First-principles data

Crystal	Space group	System	Functional	Remark	Result	lab value
BeCd₂HgTe₄	Pmn2₁	-	r2SCAN+rVV10	-	volume 31.0 A^3/atom	-
Cs2Ag4CdFe6F26	Cm	-	r2SCAN	-	magnetisation with non-collinear order allowed 0.00 T; net magnetisation per magnetic atom with non-collinear spins allowed 0.00 μB	-
B2 GaRh	Pm3̄m	-	r2SCAN+rVV10	-	volume 13.4 A^3/atom	volume = 13.55 Å³/atom (diffraction)
ZrMo2O5	C2/c	-	r2SCAN	-	ΔH_f -2.40 eV atom⁻¹	-
Rh₂SiSe₅	P1̄	-	r2SCAN+rVV10	-	theoretical density 6.40 g/cm3; energy relative to the most stable decomposition products 118 meV atom⁻¹; atomization energy per atom 4.17 eV atom⁻¹	-
ReGa₂N₃	Pmc2₁	-	r2SCAN	-	ΔH_f -0.43 eV atom⁻¹	-
ZnYbTlCl₇	P1̄	-	r2SCAN	-	ΔH_f -1.63 eV atom⁻¹	-
Bi₃Pd₂YSr	P4/nmm	-	r2SCAN	-	net spin moment 0.00 μB/atom	-
IrTiF₅	Cm	-	r2SCAN+U	-	volume 17.6 A^3/atom	-
Ag2OF	Pbam	-	r2SCAN	-	volume 14.0 A^3/atom	-
SbO₅As	C2/c	-	r2SCAN+rVV10	-	shear modulus G 44 GPa; elastic modulus 112 GPa	-
Al₄PdRhFe₂	R3̄m	-	r2SCAN+rVV10	-	maximum atomic magnetic moment μ_max 1.29 μB; saturation magnetic polarisation J_s 0.00 T; absolute spin polarisation at the Fermi level 0.00 %; energy of the lowest non-ferromagnetic order relative to the ferromagnetic state -55 meV per magnetic atom	-
SnOS	P2₁/c	-	r2SCAN+rVV10	-	theoretical density 5.18 g/cm3; energy relative to the most stable decomposition products 140 meV atom⁻¹; atomization energy per atom 4.23 eV atom⁻¹	SnOS (phase not stated): density = 5.31 g/cm³ (experimental, not X-ray)
Co₅Ba₂P₄	C2/m	-	r2SCAN+DMFT at 600 K with a fixed double counting	-	minimum of the magnetic-ion character at the VBM and at the CBM (DMFT, 0 if gapless or if the gap is set by a wide band) 0.00 %	-
NiMn₃Y₂	R3̄m	-	r2SCAN	-	volume 18.5 A^3/atom	-
Mn₄W₂TiB₄	I4/mmm	-	r2SCAN	-	net spin moment 0.00 μB/atom	-
AlHC2O6	P1	-	a learned potential, on a structure that the potential relaxed and DFT didn't	-	MLIP-relaxed volume (no DFT relaxation) 8.94 A^3/atom; energy of formation ΔE_f from a machine-learned interatomic potential at the geometry optimized with that potential rather than DFT -1.881 eV atom⁻¹; energy relative to competing phases from a machine-learning potential, on a geometry optimized with the potential but not with DFT 61 meV atom⁻¹	-
NiMgLaN₃	Cm	-	r2SCAN	-	volume 14.6 A^3/atom	-
IrCo	P6₃/mmc	(101̄1) facet	r2SCAN	-	surface energy σ 2.51 J/m^2	-
FeCoB	Ima2	-	r2SCAN	-	volume 8.8 A^3/atom	-
PdF4	Fdd2	(011) surface	r2SCAN	may be polar	surface energy σ 0.39 J/m^2	-
GaGeO₃	P3̄1m	-	G₀W₀@r2SCAN, before the exciton	-	calculated G₀W₀ quasiparticle gap (excitonic effects neglected) 4.76 eV	-
Cr₂MnO₈	P3̄	-	r2SCAN+U+rVV10	-	ΔH_f -1.54 eV atom⁻¹	-
Th₂MnN₃	Immm	(001) facet	r2SCAN	-	surface energy σ 1.48 J/m^2	-
B19 WIr	Pmma	-	r2SCAN	-	ΔH_f -0.30 eV atom⁻¹	-
CoLa₂Sb₃	P1̄	-	r2SCAN+rVV10	-	ΔH_f -0.80 eV atom⁻¹	-
NiBa₂Ge₂P₅	C2/m	-	r2SCAN	-	net spin moment 0.00 μB/atom	-
AuGeP	R3m	-	diffusion Monte Carlo on cohesion (with LDA's fixed nodes)	-	atomisation energy per atom calculated with diffusion QMC 3.48 eV atom⁻¹	-
ZrPrCl₇	P1̄	-	r2SCAN+rVV10	-	volume 27.7 A^3/atom	-
Cu₄HfMg	F4̄3m	-	r2SCAN	-	shear modulus G 66 GPa; elastic modulus 170 GPa	-
Sn₃Fe₈Ti₄Sb	Pm3̄m	-	r2SCAN	-	B_0 133 GPa	-
Mo₃GaO₆	P1	-	r2SCAN	the magnetic order is undecided	net spin moment 0.00 μB/atom	-